Simulation summary

Within r²SCAN, orthorhombic LaNi₄Pb (Cmmm) is found to have a DOS within ~0.2 eV of E_F of 0.796 states/eV per atom. Within r²SCAN, TaRuCoGa (P-42m) is found to have a DOS within ~0.4 eV of E_F of 0.264 states/eV per atom, a spin polarization P close to the Fermi level of 89.19 % and a largest atomic spin magnetic moment of 1.196 Bohr magnetons. cubic ScB₃N₄ (P4̄3m) (P-43m order) was studied in HSE, where its median optical excitation energy equals 10.42 eV. Within r²SCAN, rhombohedral ordered Cd₀.₃₇₅Hg₀.₁₂₅Zn₀.₅Se (R3m) (at 6 GPa) is found to have a hole effective mass m_h* harmonically averaged over directions of 0.342 mₑ. tetragonal MnFe₈Pt₃Pd₄ (P4mm) was studied in TM, where its calculated band gap equals 0.00 eV. orthorhombic lanthana (Pnma) (-1% biaxial strain in the (100) plane) was studied in r²SCAN, where its mean atomic volume equals 15.6 Å³/atom. As measured, unstrained La2O3 (Ia-3) has a volume of 18.62 Å³/atom (diffraction). orthorhombic Cs₄Li₂PBi (Amm2) was studied in GGA-PBEsol, where its calculated direct band gap equals 0.792 eV. rhombohedral Cd₆S₅Te (R3) (at 6 GPa) was studied in M06-SX, where its calculated direct band gap equals 2.192 eV. Within B3LYP, orthorhombic ordered CsCaAs₀.₂₅P₀.₂₅Sb₀.₅ (Ama2) (remark: doubtful: it includes the strain energy of another functional's geometry) is found to have an energy difference ΔE with respect to the I4mm ordered configuration of -7.833 meV per atom. Within r²SCAN, Na4WO5 (I4) is found to have an elastic modulus C33 of 54.19 GPa, an elastic modulus C44 of 44.23 GPa, a VRH Poisson's ratio of 0.231, a polycrystalline longitudinal sound velocity of 4.445 km s⁻¹, a transverse wave speed c_T in a polycrystalline solid of 2.628 km s⁻¹ and a Debye temperature derived from elastic moduli of 374.3 K. Within DFT-LDA, tetragonal MoSiC₂ (P4̄m2) (at 7.5 GPa) is found to have a mean atomic volume of 11.0 Å³/atom. rhombohedral CS₁₄ (R3̄m) was studied in HSE06+D3(BJ), where its calculated direct band gap equals 3.514 eV. Within GGA-PBEsol, Ga2Al2NAs3 (P3m1) is found to have a calculated band gap of 0.00 eV. CsCu2P (I41/amd) (at 0.5 GPa) was studied in WC, where its mean atomic volume equals 28.6 Å³/atom. Within SevenNet-l3i5 (machine-learned potential), Fe4IrGa5 (P4/mmm) is found to have a mean atomic volume of 12.7 Å³/atom. Within HSEsol, tetragonal Pt₄NiHg (P4/mmm) (on the lattice of Pt4NiZn) is found to have a calculated band gap of 0.00 eV. monoclinic K₆GaBAs₄ (C2) was studied in M08-SO, where its calculated band gap equals 2.69 eV. rhombohedral CdPbCl₆ (R3̄) was studied in HSE, where its formation energy equals -0.80 eV per atom. tetragonal Sc₄TiCd₅ (P4/mmm) (+1% biaxial strain in the (110) plane) was studied in r²SCAN, where its magnetic moment equals 0.15 μB per atom. Within GGA-PBEsol, Rb2MgIBr3 (Immm) is found to have a mean atomic volume of 36.7 Å³/atom. Within MACE-MPA-0 (machine-learned potential), tetragonal CrZn (P4/nmm) is found to have a mean atomic volume of 13.5 Å³/atom. monoclinic Au₃Ni₄In₂ (C2/m) (-2% biaxial strain in the (001) plane) was studied in r2SCAN+SOC, where its DOS within ~0.2 eV of E_F equals 0.432 states/eV per atom. monoclinic ordered Zn₀.₆Cd₀.₂Hg₀.₂Se₀.₂Te₀.₈ (Pm) (+1.5% uniaxial strain along [010]) was studied in HSE, where its calculated band gap equals 0.77 eV. Within HSE, LaIr2Ga2 (I4/mmm) is found to have a formation energy of -0.87 eV per atom.